CuAl2PN4 (space group Pmc21), (110) surface / DFT-r2SCAN / surface energy per unit area 2.05 J m-2
Hg2Ta2O7 (space group C2/c, monoclinic) / DFT-HSE06 / mean atomic volume 13.0 A^3/atom
PdPbBi (space group F-43m, cubic), (110) face / RPBE / RPBE-calculated adsorption energy E_ads for COOH 0.00 eV / RPBE-calculated adsorption energy E_ads for HCOO -0.36 eV / RPBE adsorption energy difference (COOH minus HCOO) 0.37 eV
RbDyO2 (space group P63/mmc, hexagonal), (0001) face / HSE06, as a correction to r2SCAN (remark: 4f levels left out) / HSE06 ionization potential of the most stable surface 2.17 eV / EA (HSE06) -3.11 eV
Pb2O3 (space group R3c, rhombohedral) / DFT-HSE06 / mean atomic volume 15.2 A^3/atom [measured: Pb2O3 (P21/c): volume = 15.28 Å³/atom (diffraction)]
K2BiTeS (space group P-1, triclinic), neutral V_Bi center / r2SCAN+rVV10 / change in net spin moment caused by a single vacancy 1 μ_B
TiNi12Zn3 (space group Im-3m, cubic), (100) face / DFT-r2SCAN / surface energy per unit area 2.34 J m-2
Ba3PO2N2H (space group P21/c, monoclinic) / DFT-HSE06 / calculated smallest direct band-gap energy E_g,dir 3.69 eV / calculated SOC-corrected band gap 3.67 eV
Ca8Ti7TcO24 (space group P-1, triclinic), (10-1) face / DFT-r2SCAN / surface energy per unit area 1.29 J m-2
Li4CoNi2CuSn4 (space group P21/m), (001) surface / DFT-r2SCAN / surface energy per unit area 0.85 J m-2
Fe2ReIn (space group Cmcm) / DFT-r2SCAN (remark: the magnetic order is undecided) / maximum magnetic moment on an individual atom 2.92 μ_B / μ_0M_s 1.00 T / magnitude of the spin polarization at the Fermi level 13 % / energy gain of the FM state over the most stable alternative spin configuration 0.0 meV per magnetic atom
Rb4TeSe (space group P21/m, monoclinic) / r2SCAN+rVV10 / calculated smallest direct band-gap energy E_g,dir 2.26 eV
Li2Ni2Ga2Al (space group R-3m, rhombohedral) / DFT-r2SCAN / mean atomic volume 12.5 A^3/atom
La2O2(SeO4) (space group C2/c, monoclinic) / DFT-HSE06 / calculated smallest direct band-gap energy E_g,dir 5.64 eV / ρ_calc 5.81 g/cc
CuZn14InS16 (space group I-42m, tetragonal) / r2SCANh / mean atomic volume 19.8 A^3/atom
CaGaI3 (space group Pnma, orthorhombic) / DFT-r2SCAN / ΔE_f -1.23 eV atom⁻¹
Gd7LuSi6O24 (space group R3, rhombohedral) / DFT-HSE06 / calculated smallest direct band-gap energy E_g,dir 6.53 eV / ρ_calc 6.20 g/cc / energy relative to competing phases 56 meV per atom
Li2PbTeO6 (space group R-3, rhombohedral) / r2SCAN+rVV10 / ρ_calc 6.28 g/cc / energy relative to competing phases 39 meV per atom / atomization energy per atom 4.06 eV atom⁻¹
Sc2ZrO5 (space group C2/c, monoclinic), (10-1) face, against: GaAs / band alignment (HSE06, as a correction to r2SCAN) (remark: about 0.6 eV more on a face of like energy) / HSE06 hole injection barrier from GaAs 2.68 eV
Hf9Ta7N24 (space group P2, monoclinic), (011) face / DFT-r2SCAN / surface energy per unit area 1.70 J m-2
Ti7Ta2Sn2C6As2 (space group P2/m, monoclinic) / DFT-r2SCAN / ΔE_f -0.83 eV atom⁻¹
Be6BCl3F12 (space group R3m, rhombohedral), gap: G0W0 / G0W0 from r2SCAN / calculated minimum direct G0W0 band gap without excitonic effects 9.44 eV
K2BiSbTe4 (space group R-3m), neutral Sb vacancy, Sb-rich / DFT-r2SCAN / E_f 2.09 eV
Ta3Ru12Ga10Ge (space group Amm2, orthorhombic) / DFT-r2SCAN / net magnetic moment μ 0.00 μB/atom